Benchmark for SiC4H8Br4 (P-421c)

Volume. Calculations give 14.64 Å³/atom with r2SCAN+rVV10 and 15.81 Å³/atom with r²SCAN. Experiment gives 15.38 Å³/atom (diffraction).